First-principles data

[r2SCAN+rVV10] LaNi₂Si (space group Pmmn, #59): volume = 17.2 A^3/atom [measured: LaNi2Si (R-3m): volume = 17.63 Å³/atom (293 K, diffraction)]
[DFT-r2SCAN] V₂Nb₂CN₃ (space group Pmm2, #25): volume = 9.9 A^3/atom
[rMS-RPBEl] PdNi₂AgCu₂ (space group Cmmm, #65): volume = 15.1 A^3/atom
[DFT-HSE06] Cd3PClI2 (space group Pm): volume = 35.6 A^3/atom
[rVV10] Te2O2I7Br (space group P1): volume = 37.7 A^3/atom
[BEEF-vdW] BaLa₂Ru (space group R3m, #160): volume = 39.0 A^3/atom
[optB88-vdW] N (elemental nitrogen) (space group C222₁, #20), pressure: 1 GPa: volume = 17.1 A^3/atom
[DFT-HSE06] CaLuRh2 (space group Cmmm): volume = 19.3 A^3/atom